Computed values

At the r2SCAN level, a sheet of H2ZnO2 (+1% biaxial strain in its plane) (remark: without LO-TO splitting) shows a highest Γ-point phonon frequency of 3863 1/cm. Experimentally, GaN (P63mc) at ambient pressure has a highest zone-centre phonon of 692 cm⁻¹ (300 K, inelastic x-ray scattering). According to PBE, wurtzite gallium mononitride (P63mc, hexagonal) (at 3 GPa) (remark: without LO-TO splitting) has a highest Γ-point phonon frequency of 668 1/cm. According to PET-OMAD-S+D3(BJ) (machine-learned potential), PbSnO2 (P4/nmm, tetragonal) (biaxially strained by +0.8% in the (001) plane) (remark: without LO-TO splitting) has a highest Γ-point phonon frequency of 488 1/cm. At the rigid-ion Morse (force field) level, SrAl2ZrO6 (Imm2, orthorhombic) (remark: without LO-TO splitting) shows a highest Γ-point phonon frequency of 884 1/cm. According to MACE-MPA-0 (machine-learned potential), Bi2CrO6 (I-42m, tetragonal) (remark: without LO-TO splitting) has a highest Γ-point phonon frequency of 886 1/cm. According to PET-MAD-S 1.6 (machine-learned potential), NbAsF (Cmmm, orthorhombic) (remark: without LO-TO splitting) has a highest Γ-point phonon frequency of 466 1/cm. According to rev-vdW-DF2, zinc(II) chloride (ZnCl2) (R-3m, rhombohedral) (remark: without LO-TO splitting) has a highest Γ-point phonon frequency of 251 1/cm. According to PET-OMAD-S (machine-learned potential), Sn2C3Si3 (R3m, rhombohedral) (remark: without LO-TO splitting) has a highest Γ-point phonon frequency of 807 1/cm. At the r2SCAN level, Ga4PAs3 (Amm2) (remark: without LO-TO splitting) shows a highest Γ-point phonon frequency of 345 1/cm. According to optB88-vdW, GeSiO4 (Cmmm, orthorhombic) (ε = +3% along [010], all other strain components zero) (remark: without LO-TO splitting) has a highest Γ-point phonon frequency of 817 1/cm. At the PBE level, MgTe (P63mc) (remark: without LO-TO splitting) shows a highest Γ-point phonon frequency of 270 1/cm. At the PBE level, Cu3Pt (Pm-3m) (remark: without LO-TO splitting) shows a highest Γ-point phonon frequency of 223 1/cm.